Simulation summary

* orthorhombic Al5N2PAs2 (Imm2, No. 44): PET-MAD-S 1.6 (machine-learned potential) isotropic shear modulus μ (Hill approximation) 59.99 GPa, polycrystalline Young's modulus (Hill) 150.8 GPa, Voigt-Reuss-Hill Poisson ratio ν_VRH 0.257, Vickers hardness predicted by an empirical model 9.058 GPa, isotropic aggregate V_P 7.279 km/s, transverse sound velocity v_t of the polycrystalline aggregate 4.161 km/s
* C4H6Cl10Sn4 (P-1): GW (G0W0@PBE) calculated minimum direct band gap 4.985 eV
* triclinic C16H10ZnN4O2 (P-1, No. 2), under 2 GPa pressure: DD-RSH-CAM calculated minimum direct band gap 4.406 eV
* V (Im-3m): HISS atomic volume 12.9 Å3/atom [measured: volume 13.88 Å³/atom (diffraction)]